GW (G0W0 from PBE) run on InSbSe2Te (R3m), in the BiSbSe2Te lattice finished: computed band gap = 0.66 eV
GGA-PBEsol run on Pt8Co5Fe3 (Amm2) finished: density of states within about 0.4 eV of the Fermi level = 1.045 states/eV per atom, spin polarisation near the Fermi level = -48.49 %, largest spin moment on one atom = 2.930 μB
MACE-MPA-0+D3(BJ) (machine-learned potential) run on NbCrF6 (I4/mmm) finished: volume = 17.9 Å³ per atom; vs measured: volume = 16.22 Å³/atom (293 K, diffraction)
DFT-LDA run on Ga4NP2As (R3m) (remark: doubtful: it includes the strain energy of another functional's geometry) finished: formation energy = -0.25 eV per atom